Simulation summary

With r2SCAN+D3(BJ)-ATM, we obtain for potassium sodium sulfide (KNaS) in P4/nmm an orientationally averaged electronic relative permittivity ε_r,∞ of 3.250, a mean long-wavelength refractive index of 1.803 and a linear birefringence (e-ray index minus o-ray index) of 0.007. Calculations on wurtzite CdTe in P63mc with DFT-r2SCAN (remark: doubtful) yield an orientationally averaged electronic relative permittivity ε_r,∞ of 7.309 and a mean long-wavelength refractive index of 2.704. Experiment gives CdTe (F-43m) an electronic permittivity of 7.3 (single crystal, 293 K, polished on cloth, infrared reflectivity) and a refractive index of 2.6724 (at 10000 nm, 300 K).